DFT results

According to DFT-HSE06, zirconium germanate (C2/c) has a computed largest energy gap near the Fermi level of 5.770 eV and a computed highest occupied to lowest unoccupied eigenvalue gap of 5.770 eV.
According to BLYP, tristrontium aluminate (I4/mmm) has a computed largest energy gap near the Fermi level of 2.341 eV and a computed highest occupied to lowest unoccupied eigenvalue gap of 2.341 eV. As measured, Sr3Al2O6 (Pa-3) has a band gap of 6.3 eV.
According to DFT-PBEsol, a Te dopant on a Ti site (TeTi) in magnesium orthotitanate (P4₁22) (1 in every 4 substituted) has a computed largest energy gap near the Fermi level of 1.644 eV and a computed highest occupied to lowest unoccupied eigenvalue gap of 1.644 eV.
At the BEEF-vdW level, an As dopant on an O site (AsO) (2-fold site) in beta-zinc molybdate (1 in every 16 substituted) (remark: doubtful) shows a computed largest energy gap near the Fermi level of 0.777 eV. Measurements on undoped ZnMoO4 (P2/c) find a band gap of 3.17 eV (powder, diffuse reflectance).